First-principles data

[OFR2] LuZrZn6 (P-6m2) (remark: doubtful: it includes the strain energy of another functional's geometry): E_form = -0.29 eV per atom
[HSE06] yttrium orthoniobate (P2/c, no. 13), at 5 GPa: theoretical band gap E_g = 5.01 eV; vs observed: YNbO4 (C2/c) at ambient pressure: band gap 4.1 eV
[HSE06+D3(BJ)] Ti2SSeTe2 (P3m1, no. 156): theoretical band gap E_g = 0.00 eV
[vdW-DF3-opt1] Rb4SeTe (R-3m, no. 166), -3.6% biaxial strain in the (11-20) plane: cell volume per atom = 43.7 Å³ per atom
[GFN1-xTB (tight binding)] B2NP (R3m, no. 160): polycrystalline transverse sound velocity = 7.444 km/s, Θ_D (elastic) = 1176 K
[r2SCAN] VSe (P63/mmc) (remark: not the ground state): unit cell dimension a = 3.791 Å, length of lattice vector c = 6.197 Å, crystallographic density D_x = 5.594 g/cm³, mean nearest-neighbour distance = 2.682 Å, shortest center-to-vertex distance in the V coordination polyhedron = 2.682 Å, first-shell V bond distance (max.) = 3.098 Å; vs observed: a = 3.58, c = 5.98 Å (NiAs type, composition may deviate from nominal)
[PBEsol] Be4Se3O (Amm2, no. 38): E_form = -1.00 eV per atom
[PBEsol] V2Pd (P4/nmm, no. 129): room-temperature resistivity = 22.6 μΩ cm
[M06] Cu2AgVTe4 (P-42m, no. 111): theoretical band gap E_g = 1.90 eV
[r2SCAN] TaW4Nb (Cmm2, no. 35): room-temperature resistivity = 8.6 μΩ cm
[LDA] Ba2AuO3 (Immm): softest optical mode frequency at q = 0 (negative if unstable) = 91.22 cm-1
[mBEEF] Ti4IrPd (P4/mmm, no. 123): cell volume per atom = 15.4 Å³ per atom
[r²SCAN-L] MgYZn2Ga (I-4m2, no. 119): E_form = -0.36 eV per atom
[vdW-DF-cx] LaAl2B2 (P-3m1, no. 164), on the lattice of LaAl2C2: density of electronic states g(E) within roughly 0.2 eV on either side of the Fermi level = 0.410 states/eV per atom
[r²SCAN+rVV10] ScNi2B2 (C2/c, no. 15): density of electronic states g(E) within roughly 0.2 eV on either side of the Fermi level = 0.510 states/eV per atom
[PBEsol] Rb3TaS2Se2 (Fmm2, no. 42) (remark: without LO-TO splitting): ω_max(Γ) = 426 cm-1
[PET-OMAD-S (machine-learned potential)] monoclinic AlNbO4 (C2/m): shear modulus (VRH average) = 76.78 GPa, aggregate Young's modulus Y (VRH) = 201.5 GPa, ν_VRH = 0.312, longitudinal wave speed c_L in a polycrystal = 8.064 km/s, polycrystalline transverse sound velocity = 4.215 km/s, Θ_D (elastic) = 617.0 K
[PBEsol] Ru2Rh (P-6m2): density of electronic states g(E) within roughly 0.2 eV on either side of the Fermi level = 0.929 states/eV per atom
[PET-OMAD-S (machine-learned potential)] In2Ga2BAs5 (I-4m2, no. 119): shear modulus (VRH average) = 33.79 GPa, aggregate Young's modulus Y (VRH) = 86.87 GPa, stiffness matrix element C11 = 117.9 GPa, stiffness matrix element C12 = 30.43 GPa, stiffness matrix element C13 = 50.30 GPa, stiffness matrix element C33 = 110.3 GPa
[HISS] CaAu2Ge2 (I4/mmm, no. 139): cell volume per atom = 20.3 Å³ per atom; vs observed: volume 20.08 Å³/atom (diffraction)
[r²SCAN+D3(BJ)] chalcopyrite AGS, +1.5% uniaxial strain along [001] (remark: without LO-TO splitting): ω_max(Γ) = 364 cm-1; vs observed: unstrained AgGaS2 (I-42d): highest zone-centre phonon 368 cm⁻¹ (a transverse E mode)
[r²SCAN+D3(BJ)] HfPd3Zn2 (P4/mmm, no. 123): density of electronic states g(E) within roughly 0.2 eV on either side of the Fermi level = 0.396 states/eV per atom
[r2SCAN] Cu2TlAlS3Se (P1) (remark: without LO-TO splitting): ω_max(Γ) = 412 cm-1
[r2SCAN] BaNbP2O8 (C2/m, no. 12), +0.75% uniaxial strain along [100]: cell volume per atom = 14.7 Å³ per atom